* ordered Mg0.25Zn0.75O (space group #156): PBE0@PBE computed band gap 3.68 eV [measured: Mg0.25Zn0.75O (alloy, P63mc): band gap = 3.83 eV (film, optical absorption)]